Calculated properties

[SCAN+rVV10] Pt-Au-Pb compound PtAuPb2 [Pmma]: atomic volume = 22.7 Å³/atom
[r2SCAN+D3(BJ)] TaW3S3Se5 [P3m1]: unit-cell parameter a = 3.286 Å, cell parameter along the c axis = 25.52 Å, calculated density = 8.514 g/cm3, mean distance to the closest neighbouring atom = 2.495 Å
[SCAN] okayamalite (Ca2B2SiO7) (remark: doubtful: it includes the strain energy of another functional's geometry): ΔHf = -3.16 eV/atom
[Stillinger-Weber (force field)] Cd4 Hg2 S2 Se1 Te3 [Cm]: bulk modulus = 48 GPa
[PBEsol] cadmium iridium fluoride CdIrF6 [R-3]: net magnetization = 0.12 μB/atom
[BLYP] L12 MnPt3 [Pm-3m]: elastic constant C12 = 141.7 GPa, elastic constant C44 = 72.36 GPa, highest spin moment of any atom = 3.840 μB, isotropic Poisson ratio (VRH) = 0.348, polycrystalline longitudinal elastic wave velocity vl = 3.839 km s⁻¹, transverse sound velocity vt of the polycrystalline aggregate = 1.855 km s⁻¹ [experiment: ordered moment 3.6 μB (Cu3Au type, for Mn, 77 K, atomically ordered)]
[r2SCAN] alpha-CTa2: DOS within ~0.2 eV of EF = 0.225 states/eV per atom, mean magnitude of the group velocity on the Fermi surface = 5.003 10⁵ m/s
[r2SCAN] C1 Si1 Sn3 [Cm]: DOS within ~0.2 eV of EF = 0.114 states/eV per atom
[LDA] zirconium hafnium tin sulfide ZrHfSnS6 [P3m1]: electron effective mass m* = 0.48 m_e
[MACE-MPA-0 (machine-learned potential)] UCo6Ge6 [P6/mmm], +1.6% uniaxial strain along [11-20]: atomic volume = 13.7 Å³/atom
[rVV10] C28H18P6 [P-1] (remark: doubtful: it relaxed to a cell whose proportions differ from the given one's by over 8%; without LO-TO splitting): highest phonon wavenumber at q = 0 (without LO–TO splitting) = 3095 cm^-1
[r2SCAN] gallium copper silver oxide Ga2CuAgO4 [P-6m2]: electron effective mass m* = 0.45 m_e
[r2SCAN] barium strontium cobalt selenide Ba2SrCoSe6 [Fm-3m]: calculated density = 5.205 g/cm3, mean distance to the closest neighbouring atom = 2.666 Å, unit-cell parameter a = 10.45 Å, average of the 6 shortest interatomic distances from the Co site = 2.336 Å
[TPSS] perovskite KNiF3 [Pm-3m], +0.75% biaxial strain in the (001) plane: net magnetization = 0.00 μB/atom
[WC] Ag3 Ba2 Se2 Te2 [I4/mmm]: DOS within ~0.2 eV of EF = 0.151 states/eV per atom
[r2SCAN] Ag-Sn compound Ag5Sn [R32]: DOS within ~0.2 eV of EF = 0.272 states/eV per atom
[optB88-vdW] Ge1 Si1 Zr6 [P-6m2]: DOS within ~0.2 eV of EF = 0.725 states/eV per atom
[PBEsol] barium strontium lead sulfide Ba2SrPbS4 [P2/m]: atomic volume = 28.9 Å³/atom
[HSE06+D3] Br6 C6 [P21/c], at the lattice parameters of C6I6: electron effective mass m* = 0.67 m_e
[r2SCAN] Cd1 Ge1 N2 [R-3m]: atomic volume = 16.4 Å³/atom
[r2SCAN] tantalum oxide Ta2O5 [C2/m], at a pressure of 3 GPa: onset of the high-absorption region (α ≥ 10/μm) = 3.684 eV, reflectivity at 589 nm = 16.20 %, refractive index at 589 nm = 2.347, imaginary part of the refractive index at 589 nm = 0.000, refractive index at 193 nm = 2.025, imaginary part of the refractive index at 193 nm = 1.145 [experiment: Ta2O5 (phase not stated) at ambient pressure: refractive index 2.24 (single crystal, at 514.5 nm)]
[HSEsol] Co-Ni-Ir-Al compound Co2NiIr2Al5 [P-1], P-1 atomic arrangement: theoretical Eg = 0.00 eV
[MACE-MPA-0 (machine-learned potential)] MnCu5 [Cmmm]: ΔHf = 0.05 eV/atom
[HSE06] titanium silicide TiSi [P4/mmm]: DOS within ~0.2 eV of EF = 0.350 states/eV per atom
[WC] strontium lanthanum ruthenium oxide Sr2LaRuO6 [P-1]: net magnetization = 0.30 μB/atom
[SevenNet-l3i5 (machine-learned potential)] Y2Mo2O7 [Fd-3m], -0.8% uniaxial strain along [001]: atomic volume = 12.8 Å³/atom [experiment: unstrained Y2Mo2O7 (Fd-3m): volume 12.17 Å³/atom (diffraction)]
[AK13] magnesium tin cadmium selenide Mg2SnCdSe4 [C2/m], +0.75% equibiaxial strain in (010): theoretical direct band gap = 2.214 eV
[r2SCAN] As1 Ba2 N4 V1 [P4mm]: atomic volume = 15.9 Å³/atom
[r2SCAN+D3(BJ)-ATM] C6H2B2F2Se4 [P-1]: theoretical direct band gap = 3.203 eV
[r2SCAN] Mg-Zr-Pd compound MgZrPd2 [I-4m2]: atomic volume = 17.6 Å³/atom
[MACE-MPA-0 (machine-learned potential)] As2 Ga6 In1 P5 [R3m]: bulk modulus = 73 GPa
[r2SCAN] Pd-Ag compound Pd4Ag [R-3m], uniaxial strain ∥ [11-20]: -2%: cell parameter along the c axis = 34.58 Å, calculated density = 11.59 g/cm3, mean distance to the closest neighbouring atom = 2.726 Å, minimum first-shell distance around Pd = 2.726 Å, longest Pd–neighbour distance in the first coordination sphere = 2.844 Å, ⟨ε⊥⟩ = 0.723 %